{"formula": "cubic MoCuCsS₄", "sg": "F4̄3m", "xc": "PET-OMat-S (machine-learned potential)", "lowest optical phonon at the zone centre (negative if imaginary) [cm⁻¹]": -79.97}
{"formula": "orthorhombic ordered Mg₀.₇₅Zn₀.₂₅O", "sg": "Cmmm", "case": "-1.6% [010] uniaxial strain", "xc": "rigid-ion Morse (force field)", "lowest optical phonon at the zone centre (negative if imaginary) [cm⁻¹]": 163.2}
{"formula": "tetragonal PdCo₄Fe₅", "sg": "P4/mmm", "xc": "EAM (force field)", "remark": "doubtful: it relaxed to a cell whose proportions differ from the given one's by over 8%", "lowest optical phonon at the zone centre (negative if imaginary) [cm⁻¹]": 81.34}
{"formula": "trigonal Ca₃SiSe", "sg": "P3m1", "xc": "DFT (PBE)", "lowest optical phonon at the zone centre (negative if imaginary) [cm⁻¹]": 70.73}
{"formula": "antiperovskite PbCa₃O", "sg": "Pm3̄m", "case": "+2% [110] uniaxial strain", "xc": "DFT (PBEsol)", "lowest optical phonon at the zone centre (negative if imaginary) [cm⁻¹]": 95.37}
{"formula": "trigonal ZrSi₂CGe₂", "sg": "P3m1", "xc": "PET-OMat-S (machine-learned potential)", "lowest optical phonon at the zone centre (negative if imaginary) [cm⁻¹]": -27.48}
{"formula": "2H-SiC", "sg": "P63mc", "xc": "DFT (r2SCAN)", "lowest optical phonon at the zone centre (negative if imaginary) [cm⁻¹]": 270.8, "mean electronic relative permittivity": 6.586, "long-wavelength refractive index (mean over directions)": 2.566, "birefringence (extraordinary less ordinary index)": 0.066, "experiment": "electronic permittivity 6.84 (along c, long-wavelength limit of Cauchy fit to measured indices), refractive index 2.6686 (2H, at 500 nm); SiC (hexagonal (synthetic moissanite), P63mc): size of the birefringence 0.043 (single crystal, at 589 nm)"}
{"formula": "wurtzite magnesium telluride", "sg": "P6₃mc", "case": "under biaxial strain of -2.4% in the (0001) plane", "xc": "DFT (PBEsol)", "lowest optical phonon at the zone centre (negative if imaginary) [cm⁻¹]": 33.27, "mean electronic relative permittivity": 5.609, "long-wavelength refractive index (mean over directions)": 2.368, "birefringence (extraordinary less ordinary index)": 0.029}